Within HSE03, AlIn2N4Sc (P-42m) (in the unit cell of ScGa2AlN4) is found to have a calculated smallest direct gap of 3.083 eV.
Within DFT-LDA, S3Sb4Te3 (Immm) is found to have a formation energy of 0.00 eV per atom.
Within GGA-PBEsol, Re4SSeTe6 (P3m1) (remark: doubtful) is found to have a magnetic moment of 0.15 μB per atom.
SrPbHf2O6 (Pmm2) was studied in GGA-PBEsol, where its formation energy equals -2.97 eV per atom.
Within PET-MAD-S 1.6+D3(BJ) (machine-learned potential), In5P2Sb3 (R3m) ((11-20) in-plane biaxial strain of -0.75%) is found to have a volume of 30.3 Å³ per atom.
Within MACE-MPA-0 (machine-learned potential), Cu2InO4Sc (P2/m) is found to have a shear modulus (Hill average) of 34.83 GPa and a Young's modulus (Hill average) of 95.24 GPa.
Within HSE, TeYb (Fm-3m) (in the unit cell of EuTe) (remark: 4f levels left out) is found to have a calculated band gap of 2.22 eV. Measurements on unstrained TeYb (Fm-3m) find a band gap of 1.75 eV (upper end of a quoted experimental range).
Within GFN1-xTB (tight binding), h-BN (P63/mmc) (strained +1.12% in shear between [1-100] and [11-20]) is found to have a lowest optical phonon at the zone centre (negative if imaginary) of 18.40 cm⁻¹.
BaNi2As2 (I4/mmm) (at 20 GPa) was studied in GGA-PBEsol, where its lattice constant a equals 4.038 Å, its lattice constant c equals 9.646 Å, its density equals 8.542 g/cm³, its mean distance to the nearest neighbour equals 2.468 Å and its mean distance from the Ni site to its 4 nearest neighbours equals 2.299 Å.
Ta2Si (I4/mcm) was studied in PET-OMat-S (machine-learned potential), where its formation energy equals -0.57 eV per atom. In the lab, it shows a formation enthalpy of -126.4 kJ/mol, or -0.4367 eV/atom (tetragonal).
Within GW (G₀W₀@PBEsol), Al4As2PSb (Pm) is found to have a calculated smallest direct gap of 1.631 eV.
Within GGA-PBE, Li2GeO3 (Cmc21) (+1% biaxial strain in the (010) plane) is found to have a lattice constant a of 9.789 Å, a lattice constant b of 5.490 Å, a lattice constant c of 4.981 Å, a density of 3.338 g/cm³, a mean distance to the nearest neighbour of 1.829 Å and a shortest distance from O to its first shell of neighbours of 1.739 Å. In experiments on Li2GeO3 (Cmc21), a = 9.634, b = 5.481, c = 4.843 Å (diffraction, on the paper's own axes). In experiments on unstrained Li2GeO3 (Cmc21), the density is 3.53 g/cm³ (294 K).
BiO3Sc (R3m) was studied in MACE-MPA-0 (machine-learned potential), where its energy relative to the R3c structure equals 27.76 meV/atom.
BrCuHgS (Pmma) (+3% biaxial strain parallel to (100), zero out-of-plane strain) was studied in GGA-PBE, where its electron effective mass equals 0.28 electron masses.
Within PET-OMat-S (machine-learned potential), W3MoSi8 (P2/m) (+1.6% uniaxial strain along [001]) is found to have an energy relative to the unstrained cell of 4.066 meV/atom and a uniaxial stress, positive in tension of 5.966 GPa.
Within r²SCAN, Hf2Pt2S7Se (Cm) (in the unit cell of Hf2Sn2S7Se) (remark: doubtful) is found to have a hole mass (harmonic mean over directions) of 1.160 m_e.
Bh-ordered CoPt was studied in EAM (force field), where its elastic constant C44 equals 58.23 GPa.
BiMnO2S (P4mm) was studied in GGA-PBE, where its density equals 6.643 g/cm³, its mean distance to the nearest neighbour equals 2.147 Å, its lattice constant a equals 3.803 Å, its lattice constant c equals 5.669 Å and its mean distance from the Mn site to its 5 nearest neighbours equals 2.054 Å.
Within GW (G₀W₀@LDA), NaFeN (P63mc) (+0.5% biaxial strain in the (10-10) plane) is found to have a calculated smallest direct gap of 0.680 eV.
CdI2-type Se2Sn (+1% uniaxial strain parallel to [1-100]) was studied in PBE+D3(BJ), where its energy relative to the unstrained cell equals 0.699 meV/atom and its uniaxial stress, positive in tension equals 0.865 GPa.
Within GGA-PBE, O6Sr2TaY (Amm2) (in the unit cell of Sr2ScTaO6) (remark: doubtful) is found to have a hole mass (harmonic mean over directions) of 0.718 m_e.
Within r²SCAN+SOC, Si2Th (Fm-3m) is found to have a calculated band gap of 0.00 eV. Experimentally, Si2Th (I41/amd) has a band gap of 0 eV (a metal, no gap).
CoGa5Tb (P4/mmm) was studied in GGA-PBE, where its density of states within about 0.2 eV of the Fermi level equals 0.913 states/eV per atom, its spin polarisation near the Fermi level equals -68.80 % and its largest spin moment on one atom equals 5.742 μB.
Within GGA-PBEsol, Sc3Ta3Al2N2 (Amm2) (+3% uniaxial strain along [100], other dimensions held) is found to have a mean distance to the nearest neighbour of 2.306 Å, a shortest distance from N to its first shell of neighbours of 2.147 Å and a longest distance from N to its first shell of neighbours of 2.295 Å.
Within PBE+D3(BJ), MoS4Se4W3 (Cm) is found to have a volume of 18.6 Å³ per atom.
A sheet of Ta3Se4S2 was studied in GGA-PBE, where its density of states within about 0.2 eV of the Fermi level equals 0.495 states/eV per atom.
STa (P-6m2) was studied in r²SCAN, where its formation energy equals -0.79 eV per atom.
Within r²SCAN, O4SiZr (F-43m) ((110) in-plane biaxial strain of -0.5%) is found to have a calculated band gap of 5.44 eV. As measured, unstrained O4SiZr (body-centred tetragonal, I41/amd) has a band gap of 6.5 eV (approximate).
Within MACE-MPA-0 (machine-learned potential), AlInN6Sc3Y (Pmm2) (-1.6% uniaxial strain parallel to [100]) is found to have an energy relative to the unstrained cell of 3.356 meV/atom and a uniaxial stress, positive in tension of -5.734 GPa.
Cl6MnPb (R3) (in the unit cell of MnGeCl6) was studied in DFT-LDA, where its magnetic moment equals 0.37 μB per atom.
GaAl3Sb4 (P-4m2) was studied in DFT-LDA, where its lattice constant a equals 4.323 Å, its lattice constant c equals 12.22 Å, its density equals 4.636 g/cm³ and its mean distance to the nearest neighbour equals 2.645 Å.
Within GGA-PBEsol, Al3GaO6 (R3) is found to have a calculated band gap of 4.77 eV. As measured, Al3GaO6 (alloy, R-3c) has a band gap of 7.88 eV (film, XPS energy-loss onset).